Calculated properties

- IrNi₇GeSi₇ (Pm, #6), zinc at the nickel position (site 7 of 7), 1 out of 14: DFT-PBEsol substitution energy 1.82 eV
- ZrPt₆Zn₅ (C2/m, #12), neutral zinc vacancy (site 1 of 3), 36-atom supercell, referenced to the pure elements: DFT-PBEsol (remark: doubtful) defect formation energy 1.43 eV
- YAlSi (P6̄2m, #189), (101̄0) surface, 18.1 Å slab: DFT (LDA) work function 3.31 eV
- NbGe, (001) thin film, thickness of about 10 Å, with substitution of the outermost Nb by Ta: DFT-HSE06 density of states within about 0.2 eV of the Fermi level 0.306 states/eV per atom
- CaSi₃ (I4/mmm, #139), arsenic at the silicon position (site 2 of 2), 1 out of 48: DFT (LDA) (remark: doubtful: it includes the strain energy of another functional's geometry) substitution energy -0.36 eV
- ZrPtSSe₃ (Pm, #6), neutral sulfur-on-platinum antisite, simulation box of 24 atoms: LAK computed widest gap near the Fermi level 0.681 eV, computed gap between filled and empty levels 0.681 eV
- LiSrBi (P4/nmm): DFT-PBEsol elastic constant C13 21.39 GPa, elastic constant C33 42.68 GPa, elastic constant C44 23.16 GPa, Poisson's ratio (Hill average) 0.216, longitudinal speed of sound in a polycrystal 3.241 km/s, transverse speed of sound in a polycrystal 1.952 km/s
- Co₃Pd (I4/mmm, #139), copper at the cobalt position (site 2 of 2), 16.7% Cu substitution: TM density of states within about 0.4 eV of the Fermi level 0.920 states/eV per atom, spin polarisation near the Fermi level -68.90 %, net spin moment of the cell 9.696 μB, largest spin moment on one atom 1.920 μB
- HfTiPd4Al2 (P-6m2), (11-20) surface, 10.6 Å film: vdW-DF3-opt1 density of states within about 0.2 eV of the Fermi level 0.775 states/eV per atom
- InGaPSb (Cm, #8), (010) surface, 6.3 Å slab: MS-B86bl (remark: doubtful: it includes the strain energy of another functional's geometry) surface energy 0.44 J/m2
- FeCo2Ga4 (I4/mmm), neutral Fe-on-Ga antisite, 28-atom cell, from the pure elements: BEEF-vdW (remark: doubtful: it includes the strain energy of another functional's geometry) defect formation energy 0.38 eV
- TaMo₈ (I4/mmm, #139): SevenNet-0 (machine-learned potential) energy of formation -0.09 eV/atom
- SrMg₂Ag₂Sn₂ (R3̄m, #166): MACE-MPA-0 (machine-learned potential) elastic constant C44 18.37 GPa, Poisson's ratio (Hill average) 0.297, longitudinal speed of sound in a polycrystal 3.300 km/s, transverse speed of sound in a polycrystal 1.772 km/s, elastic Debye temperature 202.0 K
- Ga₆AlN₃P₄ (R3m, #160), neutral aluminum-on-gallium antisite (site 2 of 6), 42-atom supercell, referenced to the pure elements: OFR2 (remark: doubtful: it includes the strain energy of another functional's geometry) defect formation energy -0.34 eV
- ScPd₂Ni (P4/mmm, #123), neutral palladium-on-nickel antisite, simulation box of 32 atoms: DFT-r2SCAN (remark: doubtful) net spin moment of the cell 3.056 μB
- holmium vanadate (I4₁/a, #88), (001) surface, 5.5 Å slab: DFT-PBEsol net moment 0.67 μB/atom
- Sc4BBrCl4 (C2/m), neutral Sc vacancy (next to 2 B, 2 Br and 2 Cl), 30-atom cell: DFT-PBEsol density of states within about 0.4 eV of the Fermi level 0.360 states/eV per atom
- Cu₆MoO₈ (Pm3̄, #200), neutral molybdenum-on-copper antisite, simulation box of 30 atoms: DFT-r2SCAN (remark: doubtful: the cells may be in different spin or electronic states, so their differences needn't come from the stated change) density of states within about 0.4 eV of the Fermi level 0.217 states/eV per atom, spin polarisation near the Fermi level -38.36 %, net spin moment of the cell 8.93 μB
- RbNaZnS2 (C2/c), (100) surface, 10.1 Å film: PET-MAD-S 1.6+D3(BJ) (machine-learned potential) surface energy 0.69 J/m2
- cadmium diiodide (R3̄m, #166), two-dimensional structure, thickness of 4 layers: HSE06+D3 computed smallest direct gap 3.529 eV; vs measured: CdI2 (P63mc): smallest direct gap 3.8 eV (at an unstated temperature, by optical reflectivity, on a single crystal)
- Hf2Pt2S3Se5, neutral Se vacancy (site 2 of 3) in a sheet, 36-atom cell, from the pure elements: DFT-HSE06 defect formation energy 1.19 eV
- Bi2Se3 (P21/m), (100) surface, 21.7 Å film: DFT-HSE06 computed smallest direct gap 1.712 eV; vs measured: bulk Bi2Se3 (rhombohedral alpha, R-3m): band gap 0.35 eV
- CaCu₂O₃ (Pmmn, #59): r2SCAN+D3(BJ)+SOC density of states within about 0.4 eV of the Fermi level 0.274 states/eV per atom
- CaThI₆ (R3̄, #148): DFT-HSE06 computed widest gap near the Fermi level 3.958 eV, computed gap between filled and empty levels 3.958 eV